Simulation summary

crystal  space group  system  theory  result  experiment
SrRu2O6  P-31m  -  time-dependent LDA  main peak of electron energy loss by TDDFT 30.3 eV  -
ZnIn2Se4  Amm2  -  DFT (r2SCAN)  volume 27.6 Å³ per atom  ZnIn2Se4 (I-4): volume = 26.60 Å³/atom (diffraction)
LaScS2  R-3m  -  isotropic Eliashberg theory in PBEsol  superconducting temperature by isotropic Eliashberg theory 0.1 K  -
Y2TeF4  R-3m  -  DFT (r2SCAN)  net magnetic moment 0.00 μB per atom  -
PbSc2S4  Pnma  -  r2SCAN+rVV10  volume 21.4 Å³ per atom  volume = 21.40 Å³/atom (diffraction)
YZnPO  P4/nmm  temperature: 300  Boltzmann equation in PET-MAD, on a structure that the potential relaxed and DFT didn't  mean lattice thermal conductivity at 300 K by the Boltzmann equation in a learned potential 8.72 W/(m K); mean lattice thermal conductivity with one isotope of each element at 300 K by the Boltzmann equation in a learned potential 8.85 W/(m K); mean width of the phonons, as a share of their frequency, at 300 K by the Boltzmann equation in a learned potential 1.8 %; share of the lattice thermal conductivity that is tunnelling between modes at 300 K by the Boltzmann equation in a learned potential 1 %; share of the heat-carrying phonons' scattering that is by four-phonon collisions at 300 K by the Boltzmann equation in a learned potential 6 %; free path beyond which half of the heat is carried at 300 K by the Boltzmann equation in a learned potential 23.2 nm  -
Heusler YPd2In  -  pH: 7  a Pourbaix diagram (r2SCAN, with tabulated energies of ions and oxides)  driving force to decompose in water at pH 7 and 1.23 V 3.19 eV per atom; share of its atoms other than O and H that dissolve or leave as gas at pH 7 and 1.23 V 0.0 %; volume of the solids with oxygen that it turns into at pH 7 and 1.23 V, over its own 1.9  -
LaCuGe2  Cmcm  -  DFT (r2SCAN)  bulk modulus 88 GPa  -
Na2Sb  P-62m  -  r2SCAN, from the optical spectrum  plasma energy of the free electrons 4.11 eV  -
Fr2NaAlI6  Fm-3m  -  r2SCAN+rVV10  density 5.15 g/cm³; energy above competing phases 62 meV/atom  -
P-copper tungsten sulfide  -  -  r2SCAN+D4  mean electron effective mass 1.11 electron masses  -
ScPd5Al2  I4/mmm  -  linear response in PBEsol  electron-phonon coupling λ 0.12  -
SrPd2In2  P4/nmm  wavelength: 633, thickness: 10  PBEsol, for the best-conducting or the mean polarisation  energy of the lowest plasmon for the best-conducting or the mean polarisation 10.12 eV  -
LiSbN2  Pmc2_1  -  r2SCAN+rVV10  net magnetic moment 0.00 μB per atom  -
ZrRhBi  F-43m  -  DFT (r2SCAN)  calculated band gap 1.14 eV  -
K4SbTe7  P-4m2  -  r2SCAN+rVV10  highest plasma frequency of any direction 8.11 eV; root-mean-square Fermi velocity 13.48 10⁵ m/s; resistivity times mean free path 16.4 10⁻¹⁶ Ω m²; resistivity times mean free path, along the best axis 11.0 10⁻¹⁶ Ω m²; spin polarisation of the current, negative for the minority spin 2 %  -